First-principles data

When hexagonal Co3TiB2 in P6/mmm is calculated with r2SCAN meta-GGA, the formation enthalpy is -0.4 eV per atom.
We ran r²SCAN+D3(BJ) on VPt4S3Se7 in P3m1 and found that its crystal density is 8.104 g/cm³, its avg. NN distance rNN is 2.468 Å, its a-axis length is 3.632 Å, its c-axis length is 26.55 Å and its average distance from the V site to its 6 nearest neighbors is 2.534 Å.
When monoclinic GaPd8Fe2 in C2/m is calculated with BEEF-vdW (remark: doubtful: it includes the strain energy of another functional's geometry), the formation enthalpy is -0.2 eV per atom.
When VWTi2C4 in R-3m is calculated with r2SCAN meta-GGA, the DOS within ~0.2 eV of EF is 0.374 states/eV per atom.
We ran mBJ on monoclinic NbCuO3 in P21/c (+2% biaxial strain parallel to (001), zero out-of-plane strain) and found that its theoretical minimum vertical band gap is 0.631 eV. When unstrained NbCuO3 (C2/m) is measured, the smallest direct gap is 2.09 eV (powder, diffuse reflectance).
We ran TM on tetragonal Mn2CaP2 in I4/mmm and found that its magnetic moment is 0.5 μB/atom.
When Rh2NiCu2Al5 in Cm is calculated with DFT (PBEsol), the DOS within ~0.2 eV of EF is 0.395 states/eV per atom.
We ran BEEF-vdW on monoclinic Bi2La8Te4SeS in C2/m and found that its V/N is 34 Å^3/atom.